First-principles data

With r2SCAN, we obtain for ErCu₂Ga₂ in P4/nmm a bulk modulus B_0 of 108 GPa.

Calculations on PdP₄ in P2₁/c with r2SCAN yield a mean atomic volume of 17 Å³ per atom.

Calculations on RbUO₃ in Pm3̄m with r²SCAN+U yield a formation energy from the elements of -3.2 eV atom⁻¹. Measurements on it find a formation enthalpy of -1521 kJ/mol, or -3.153 eV/atom (298.15 K, solution calorimetry).

Calculations on RbAu₃Sn₄ (112) in P4/mmm with r2SCAN yield a work function φ of 3.5 eV.

Calculations on chalcopyrite ZnGeP2 in I-42d with DD-r²SCANH with spin-orbit coupling yield a DD-r²SCANH direct–fundamental gap difference E_g,dir − E_g of 0.18 eV.

Calculations on InGaAsP in R3m with Boltzmann equation in r²SCAN yield a r2SCAN BTE coherent share of κ_lat at 300 K of 0.00 %, a r2SCAN Boltzmann-transport lattice thermal conductivity anisotropy (highest/lowest direction) at 300 K of 1.03, a minimum principal component of κ_ph(300 K) from the BTE at the r²SCAN level of 21.10 W/m-K, a r2SCAN Boltzmann-equation mean phonon linewidth relative to frequency at 300 K of 1.00 % and a r2SCAN direction-averaged lattice thermal conductivity κ_L at 300 K of 21.5 W/m-K.

With r²SCAN+rVV10, we obtain for Sr2MgH6 in P-3 a shear modulus μ of 34 GPa and a modulus of elasticity in tension of 79 GPa.

Calculations on the (10-10) surface of Ba6PtAg in P-31c with r2SCAN yield a work function φ of 2.4 eV.

Calculations on HfSiTe₃ in Pnma with HSE06 yield a computed VBM–CBM gap of 0.4 eV.

Calculations on CuAuS in Cmcm with strained cells' levels (r²SCAN, without spin-orbit coupling) yield an electron DP constant of 2.5 eV.

With r2SCAN, we obtain for TiNiGa in P-62m a formation energy from the elements of -0.6 eV atom⁻¹.

With r2SCAN, we obtain for Fe₂MoAl in Fm3̄m (wavelength: 633, thickness: 10) a lowest plasma energy ħω_p over all polarisations of 2.99 eV, an intermediate-to-maximum principal plasma frequency ratio of 1, a spectral reflectance at 633 nm of 56 %, a negative of the ratio of the real to the imaginary part of the permittivity at 633 nm of 0.00, a L* value of 79 and an a* of 2.

Calculations on the (101) surface of CaMg4Zn in Pmma with r2SCAN yield an E_surf of 0.8 J/m^2.

Calculations on chalcopyrite ZnSiAs2 in I-42d (temperature: 600, bands: hse06, doping: 20) with r²SCAN's bands fitted to HSE06's (with spin-orbit coupling) yield a HSE06+SOC band gap of the bands used (negative for band overlap) of 1.72 eV.

With HSE06, we obtain for BiSbTe in Pnma (remark: without spin-orbit coupling) a computed VBM–CBM gap of 0.3 eV.

Calculations on YMn6Sn4Ge2 in P6/mmm with r2SCAN yield a shear modulus μ of 56 GPa and a modulus of elasticity in tension of 131 GPa.

With r²SCAN+U, we obtain for LiNiO₂ in C2/m (remark: the magnetic order is undecided) a site magnetic moment (max.) of 0.94 μB, a saturation magnetization of 0.00 T, an abs((N_↑ − N_↓)/(N_↑ + N_↓)) at E_F of 0.00 % and a magnetic energy difference ΔE = E_other − E_FM (lowest-energy other order) of -4 meV per magnetic atom.

With Slack's formula on r²SCAN's elastic constants, we obtain for Mg₂Si₅N₈ in Cc a lattice thermal conductivity at 300 K from the Slack model of 19.4 W/m-K.

Calculations on Hf2O in Pnnm with r2SCAN yield an unscreened plasma frequency ω_p from the r²SCAN functional of 3.17 eV, a 300 K resistivity of 8-nm-wide square nanowires calculated with the r²SCAN functional of 39.8 micro-ohm cm, an electrical resistivity due to phonon scattering at 77 K, calculated with Ziman's formula and the r2SCAN functional of 3.72 micro-ohm cm, a Drude mean free time of electrons at 300 K from the r2SCAN functional of 18.7 fs, a temperature coefficient of resistivity (TCR) due to electron-phonon scattering at 300 K, calculated with r2SCAN of 0.381 % per K and a ratio of the resistivity along the least conductive direction to that along the most conductive of 2.00.

With r2SCAN, we obtain for Ti₂Si in I4/mmm a computed VBM–CBM gap of 0.0 eV.

Calculations on defect chalcopyrite CdGa₂Te₄ with r²SCANh yield an ε_s of 11.

Calculations on Hg₄Te₃S in P4̄m2 with r2SCAN yield a mean atomic volume of 33 Å³ per atom.

With r2SCAN, we obtain for YMg₂Pd₅ (114) in I4/mmm a work function φ of 4.1 eV.

With r²SCAN+rVV10, we obtain for CdIn₂SnAs₄ in I4̄2m a bulk modulus B_0 of 59 GPa.